DFT results

Formula & Space group & System & Theory & Remark & Result & lab value \\
\hline
indium monoselenide & R3m, no. 160 & - & PBE+D3(BJ) & - & lattice parameter along the a axis 4.025 Å; unit-cell parameter c 24.83 Å; theoretical density 5.543 g cm⁻³; mean nearest-neighbour (NN) spacing 2.655 Å; average spacing between adjacent layers 8.277 Å & a = 4.002, c = 24.961 Å (gamma polytype, rhombohedral, X-ray diffraction), density 5.59 g/cm³ (rhombohedral) \\
tetragonal scheelite KO$_4$I & - & - & revPBE+D3(BJ) & doubtful & calculated width of the largest electronic gap close to E$_F$ 2.621 eV & - \\
MgZn2Te3 & P3m1 & - & DFT-PBEsol & - & volume 29.7 Å³/atom & - \\
InGa$_3$Se$_2$S$_2$ & P3m1, no. 156 & substitutional Fe impurity at the Ga site (next to 1 In and 3 Se), 1 of 12 replaced & PBE+D3(BJ) & doubtful: the moment doesn't fit the electron count, so bands are partly filled on this k-mesh & total magnetic moment per cell 4.281 μB; largest single-site spin moment (m$_{max}$) 3.168 μB & - \\
6H-zinc sulphide & P6$_3$mc, no. 186 & substitutional Cl impurity at the S site (site 2 of 3), 1 of 18 replaced & DFT-PBE & doubtful & ΔE$_{sub}$ 1.56 eV & - \\
gallium aluminum oxide (GaAlO$_3$) & R3m, no. 160 & - & SevenNet-0+D3(BJ) (machine-learned potential) & doubtful: it relaxed to a cell whose proportions differ from the given one's by over 8% & volume 9.8 Å³/atom & - \\
Li-In compound Li$_3$In & I4/mmm, no. 139 & - & DFT-PBE & - & electronic density of states near the Fermi level (within about 0.4 eV) 0.381 states/eV per atom & - \\
cadmium mercury zinc telluride (Cd$_3$HgZnTe$_5$) & R3m, no. 160 & - & PET-OMAD-S (machine-learned potential) & - & E$_{form}$ -0.32 eV/atom & - \\
rhombohedral bismuth & R-3m, no. 166 & (11-20) face, slab thickness = 13.6 Å & PBE+D3(BJ) & doubtful: it includes the strain energy of another functional's geometry & surface energy σ 0.68 J/m² & Bi (phase not stated): mean surface energy 0.501 J/m² (509 to 518 K) \\
ordered In0.25Ga0.25Al0.5N & P3m1 & yttrium on the indium site, 1 in 4 & DFT-r2SCAN & doubtful: it includes the strain energy of another functional's geometry & ΔE$_{sub}$ -2.73 eV & - \\
TiS2 & P-3m1 & - & PBE+D3(BJ) & - & lattice parameter along the a axis 3.357 Å; unit-cell parameter c 5.518 Å & a = 3.405, c = 5.699 Å (1T) \\
ordered Mg$_{0.5}$Zn$_{0.5}$Se & P3m1, no. 156 & (11-20) face, slab thickness = 4.1 Å & DFT (LDA) & - & calculated VBM–CBM gap 2.80 eV & - \\
Ag-Sn compound Ag$_3$Sn & - & thin film exposing the (100) face, around 7 Å in thickness & WC & doubtful & electronic density of states near the Fermi level (within about 0.2 eV) 0.302 states/eV per atom & - \\
MnPS3 & C2/m & neutral Mn vacancy, 30-atom cell & rev-vdW-DF2 & - & total magnetic moment per cell 3 μB; largest single-site spin moment (m$_{max}$) 4.157 μB & - \\
L10 NiFe & P4/mmm, no. 123 & (110) face, slab thickness = 8.7 Å & DFT-r2SCAN & - & net magnetization 1.82 Bohr magnetons per atom & - \\
ordered InTe0.125S0.125Se0.75 & P3m1 & neutral indium vacancy (site 4 of 8), 48-atom cell & r2SCAN+D3(BJ) & - & calculated highest occupied to lowest unoccupied eigenvalue gap 0.000 eV & - \\
indium aluminum gallium phosphide (In$_6$AlGaP$_8$) & P1, no. 1 & - & PET-MAD-S 1.6 (machine-learned potential) & - & isotropic shear modulus μ (Hill approximation) 34.11 GPa; Hill-averaged Young's modulus 87.62 GPa; Γ-point frequency of the computational cell's topmost phonon branch 392.3 1/cm; In$_3$GaP$_4$–In$_3$AlP$_4$ mixing energy (Cm endmembers as reference) 0.130 meV/atom; ν$_{VRH}$ 0.284; H$_V$ (empirical estimate) 5.150 GPa & - \\
ordered Ga$_{0.5}$Al$_{0.5}$P & R3m, no. 160 & - & DFT-PBE & - & lattice parameter along the a axis 3.895 Å; unit-cell parameter c 19.08 Å; theoretical density 3.154 g cm⁻³; mean nearest-neighbour (NN) spacing 2.383 Å; average distance d$_{avg}$ from Al to the 4 nearest atoms 2.382 Å & - \\
scandium aluminate & Cm, no. 8 & substitutional Ti impurity at the Sc site (4-fold site), 16.7% Ti-doped & DFT-PBEsol & - & total magnetic moment per cell 0.999 μB; largest single-site spin moment (m$_{max}$) 0.535 μB & - \\
cesium potassium tin chloride (CsKSnCl$_6$) & F-43m, no. 216 & (110) face, slab thickness = 7.4 Å & PBE+D3(BJ) & doubtful: it includes the strain energy of another functional's geometry & surface energy σ 0.17 J/m² & - \\
tungsten titanium vanadium oxide (W$_2$TiVO$_8$) & Immm, no. 71 & neutral vanadium antisite on the W site, 36-atom supercell & HSE06+D3(BJ)-ATM & not the ground state & total magnetic moment per cell 9.999 μB; largest single-site spin moment (m$_{max}$) 1.602 μB & - \\
lithium zinc phosphide & - & thin film exposing the (110) face, around 14 Å in thickness & DFT-r2SCAN & - & E$_{vac}$ − E$_{VBM}$ 4.23 eV & - \\
ordered AlP$_{0.8}$As$_{0.2}$ & R3m, no. 160 & neutral vacant Al site (site 3 of 5), 30-atom supercell & DFT-PBE & doubtful: the moment doesn't fit the electron count, so bands are partly filled on this k-mesh & total magnetic moment per cell 1.667 μB; largest single-site spin moment (m$_{max}$) 0.210 μB & - \\
BaPd2As2 & P2/m & neutral Pd vacancy, 30-atom cell, from the pure elements & PET-MAD-S 1.6 (machine-learned potential) & - & formation energy 0.85 eV & - \\
hexagonal-diamond germanium & P6$_3$/mmc, no. 194 & (0001) face, 16.8 Å layer with hydrogen surface passivation & DFT-PBEsol & - & WF 4.15 eV & - \\
indium gallium aluminum phosphide (In$_2$Ga$_2$AlP$_5$) & Cm, no. 8 & neutral vacant P site (site 4 of 5), 30-atom supercell & DFT-PBE & doubtful: the moment doesn't fit the electron count, so bands are partly filled on this k-mesh & total magnetic moment per cell 0.625 μB; largest single-site spin moment (m$_{max}$) 0.126 μB & - \\
HfSn$_3$S$_6$Se$_2$ & - & nanosheet & WC & - & E$_{vac}$ − E$_{VBM}$ 6.30 eV & - \\
ilmenite-type magnesium metagermanate & R-3, no. 148 & (0001) face, slab thickness = 4.6 Å & DFT-PBEsol & - & calculated min. direct gap 3.511 eV & bulk MgGeO3 (Pbca): optical gap 5.68 eV (polycrystal, 295 K, diffuse reflectance) \\
magnesium tantalum niobium oxide (MgTaNbO$_6$) & P-42$_1$m, no. 113 & (100) face, slab thickness = 7.1 Å & DFT-PBEsol & - & calculated min. direct gap 2.844 eV & - \\
Na3Cl2Br & I4/mmm & neutral Cl vacancy, 30-atom cell & PBEsol+D3 & - & total magnetic moment per cell 1 μB; largest single-site spin moment (m$_{max}$) 0.149 μB & - \\
ordered In$_{0.5}$Al$_{0.5}$N & P3m1, no. 156 & neutral N self-interstitial, 36-atom supercell & DFT-r2SCAN & - & maximum change in position of a host atom 0.649 Å & - \\
HfTeS$_2$ & - & substitutional Cl impurity at the Te site in a sheet, 25% Cl-doped & DFT-r2SCAN & doubtful & WF 5.34 eV & - \\